Compound & Space group & Case & Theory & Remark & Result & lab value \\
\hline
Ag1 Br6 Cs2 Cu1 & No. 139 & +3% (001) biaxial strain, out-of-plane dimension fixed & MN12-SX & - & calculated E$_g$ (direct) 0.719 eV & - \\
Hf2FeIn & P4/mmm & - & DFT-HSE06 & - & V/N 18.6 Å³/atom & - \\
Hf1 Mo4 O16 Zr1 & No. 5 & - & DFT-r2SCAN & - & median energy of optical transitions 7.013 eV & - \\
O7 Ta1 Y3 & No. 63 & strained +6.75% in shear between [001] and [100] & evGW0@r²SCAN & - & calculated band gap 5.59 eV & - \\
Al1 Cu2 In1 O4 & No. 10 & biaxially strained by -1% in the (100) plane & DFT-r2SCAN & - & a 5.427 Å; b-axis lattice constant 3.028 Å; cell length c 5.928 Å; density ρ 5.927 g/cm^3; nearest-neighbor distance averaged over all atoms 1.886 Å; shortest bond length from O to its first coordination sphere 1.837 Å & - \\
Al6 Ti1 W1 & No. 12 & - & DFT-r2SCAN & - & DOS within ~0.2 eV of E$_F$ 0.191 states/eV per atom & - \\
O2 Y1 & No. 225 & - & DFT-PBEsol & - & calculated band gap 0.00 eV & - \\
TiVCSi & P-3m1 & -2.4% uniaxial strain along [0001] & PET-OMAD-S (machine-learned potential) & - & V/N 11.7 Å³/atom & - \\
Ag1 Cu3 Nb4 O12 & No. 1 & at 5 gigapascals & DFT-r2SCAN & - & V/N 11.0 Å³/atom & - \\
Co1 Mo2 & No. 140 & [110] axis strained uniaxially by -2.25% & DFT-r2SCAN & - & a 5.869 Å; cell length c 4.787 Å; density ρ 10.11 g/cm^3; nearest-neighbor distance averaged over all atoms 2.477 Å; shortest bond length from Mo to its first coordination sphere 2.495 Å; distance from molybdenum to the furthest atom in its first coordination sphere 3.170 Å & - \\
C2 N2 S2 Se1 & No. 62 & at 1 gigapascals & r²SCAN+D4 & - & V/N 18.2 Å³/atom & C2 N2 S2 Se1 (Pnma) at ambient pressure: volume = 20.37 Å³/atom (diffraction) \\
Ni4V2Ge5 & Ibam & +2% uniaxial strain along [100] & DFT-r2SCAN & - & a 7.121 Å; b-axis lattice constant 16.90 Å; cell length c 5.021 Å; density ρ 7.693 g/cm^3; nearest-neighbor distance averaged over all atoms 2.395 Å; shortest bond length from Ge to its first coordination sphere 2.331 Å & - \\
Au5 Os2 Si1 & No. 55 & fixed Fe$_2$Au$_5$Si cell & DFT-r2SCAN & - & nearest-neighbor distance averaged over all atoms 2.606 Å; average distance from the Os site to its 12 nearest neighbors 2.847 Å & - \\
LuYAsSb & R3m & - & OFR2 & - & E$_f$ -1.42 eV/atom & - \\
Hg4 Mg1 Se4 Te1 & No. 44 & - & DFT-HSE06 & - & calculated band gap 0.34 eV & - \\
Bi3 Sb1 & No. 229 & - & MACE-MPA-0 (machine-learned potential) & - & lowest Γ-point phonon frequency excluding acoustic modes (imaginary reported as negative) -62.97 cm-1 & - \\
Al2 As1 Sb1 & No. 187 & - & BEEF-vdW & - & DOS within ~0.4 eV of E$_F$ 0.352 states/eV per atom & - \\
Au3 Mo1 Ni1 & No. 15 & fixed MoPt$_3$Ni cell & optPBE-vdW & - & DOS within ~0.2 eV of E$_F$ 0.934 states/eV per atom & - \\
O2 Pb1 Zn1 & No. 99 & - & r²SCAN+rVV10 & - & calculated E$_g$ (direct) 1.423 eV & - \\
C4 Cr3 Nb1 & No. 221 & biaxially strained by -3% in the (001) plane & SCAN+rVV10 & doubtful & V/N 9.3 Å³/atom & - \\
YGaAl2N4 & C2/m & - & r²SCAN+rVV10 & - & conduction-band effective mass 0.47 m_0 & - \\
As1 Ba1 Mn1 & No. 129 & at 4.5 gigapascals & DFT-PBEsol & - & incompressibility 40 GPa & - \\
Al2 Pd5 U1 & No. 139 & - & DFT (LDA) & - & magnetic moment per atom 0.26 μ_B/atom & - \\
Ca3 Ge2 O14 Sc3 Ta1 & No. 150 & - & DFT-HSE06 & - & density ρ 4.315 g/cm^3; nearest-neighbor distance averaged over all atoms 1.933 Å; a 8.275 Å; cell length c 5.226 Å; average distance from the Ge site to its 4 nearest neighbors 1.755 Å & - \\
Sn2TiTe6 & C2/m & - & TM & - & DOS within ~0.2 eV of E$_F$ 0.596 states/eV per atom & - \\
PtSn4 & Ccce & +1% uniaxial strain along [100] & DFT-r2SCAN & - & DOS within ~0.2 eV of E$_F$ 0.277 states/eV per atom; ΔE vs. the undeformed cell 0.873 meV/atom; uniaxial stress (tension positive) 1.094 GPa & - \\
Ca2 O6 P1 Sb1 & No. 63 & - & DFT-r2SCAN & - & hole conductivity effective mass (directional harmonic mean) 3.191 m_0 & - \\
SrPb2Te3 & P-3m1 & - & DFT-HSE06 & doubtful: it includes the strain energy of another functional's geometry & E$_f$ -0.94 eV/atom & - \\
Fe6 Ga1 Ge1 & No. 187 & - & optB88-vdW & - & DOS within ~0.2 eV of E$_F$ 0.584 states/eV per atom; spin polarization ratio near the Fermi energy -26.09 %; largest atomic spin magnetic moment 2.256 μ_B & - \\
CuTe5 & Cmmm & - & DFT-r2SCAN & - & density ρ 6.307 g/cm^3; nearest-neighbor distance averaged over all atoms 2.834 Å; a 4.046 Å; b-axis lattice constant 14.93 Å; cell length c 6.115 Å; average distance from the Cu site to its 4 nearest neighbors 2.687 Å & - \\
Co1 Mn2 Nb1 O6 & No. 1 & - & DFT-PBEsol & - & incompressibility 138 GPa & - \\
Ge1 Mg2 O6 Zr1 & No. 146 & - & MACE-MPA-0 (machine-learned potential) & - & lowest Γ-point phonon frequency excluding acoustic modes (imaginary reported as negative) 192.9 cm-1 & - \\